Computed values

V5LiO8 (Pmna) by DFT (r2SCAN) -> V/N 10 Å^3/atom
Sr(OH)2·H2O (Pmc21) by DD-r²SCANH with spin-orbit coupling -> DD-r²SCANH direct–fundamental gap difference Eg,dir − Eg 0.11 eV
CdCr2Te4 (Fd-3m) by r²SCANh -> ρ_calc 6.07 g/cm³
Co5Li4O10 (C2/m) by r²SCAN+U -> theoretical direct gap Eg^dir 1.05 eV
Ir3Mo (Pmmn) by DFT (r2SCAN) -> V/N 14 Å^3/atom [observed: Ir3Mo (P63/mmc): volume 14.29 Å³/atom (diffraction)]
MoMnOsGa (I-4m2) by DFT (r2SCAN) -> V/N 14 Å^3/atom
RuBa2H4 (P42/mnm) by r²SCANh -> theoretical direct gap Eg^dir 2.20 eV, ρ_calc 5.19 g/cm³
nickel tantalate (P42/mnm) by r²SCAN+U -> E_form -2.8 eV atom⁻¹
chromium(VI) oxide (P-1) by hybrid DFT (HSE06) -> theoretical energy gap 1.4 eV [observed: CrO3 (Ama2): band gap 2.0 eV]
AlBaSbO (P63mc) by DFT (r2SCAN) -> net magnetization 0.0 μ_B/atom
vanadium(II) fluoride (I41/amd) by DFT (r2SCAN) -> E_form -2.9 eV atom⁻¹
WScO4 (Pnc2) by a study of an altermagnet's splitting in HSE06 (with r²SCAN+U's k-mesh correction) (remark: from a coarse k-mesh) -> HSE06 mean altermagnetic band splitting 0.061 eV
lithium oxychloride (Pm-3m) by hybrid DFT (HSE06) -> theoretical direct gap Eg^dir 6.43 eV, ρ_calc 2.11 g/cm³
BaV2H6 (Fd-3m) by DFT (r2SCAN) -> energy change from FM to the most stable non-FM ordering -318 meV per magnetic atom
double perovskite bismuth nickel manganese oxide (P21/c) by r²SCAN+U fit to orders, Monte Carlo -> TC (energy-mapping method) 147 K [observed: Bi2NiMnO6 (double perovskite): Curie temperature 140 K (bulk, high-pressure phase)]
In2TeSe2 (P61) by a fit to the RPA's screening (on r²SCAN's bands) -> screening parameter μ 1.14 Å⁻¹
GdTeI6 (P1) by DFT (r2SCAN) -> maximum local moment m_max 7.00 μ_B, magnetisation μ0M 0.22 T
SrPd3Ge2 (P6/mmm) by DFT (r2SCAN) -> net magnetization 0.0 μ_B/atom
NbI2Cl (C2/m) by r²SCAN+D4 -> ρ_calc 5.00 g/cm³, formation energy with respect to competing phases 47 meV atom⁻¹
IrTe6I3 (R-3c) by r²SCAN+rVV10 -> ρ_calc 6.45 g/cm³, formation energy with respect to competing phases -23 meV atom⁻¹, cohesive energy 2.91 eV atom⁻¹
Fe6O(PO4)4(OH)2·H2O (C2) by r²SCAN+U -> maximum local moment m_max 4.01 μ_B, magnetisation μ0M 0.00 T, energy change from FM to the most stable non-FM ordering -46 meV per magnetic atom
NbKSe2 (P63/mmc) by DFT (PBE) -> ρ_calc 5.18 g/cm³, formation energy with respect to competing phases 29 meV atom⁻¹, cohesive energy 4.28 eV atom⁻¹
Sn2Pd (Fm-3m), wavelength: 633, thickness: 10 by DFT (r2SCAN) -> chroma √(a*² + b*²) 5, total solar absorptance of a smooth, flat surface 33 %, visible light transmittance of a 10 nm thick film 16 %, width of the energy window where the principal components of Re ε differ in sign 0.00 eV
A15 niobium stannide by DFT (r2SCAN) -> maximum local moment m_max 0.10 μ_B, magnetisation μ0M 0.08 T, absolute value of the spin polarization at EF 19 %, energy change from FM to the most stable non-FM ordering 2 meV per magnetic atom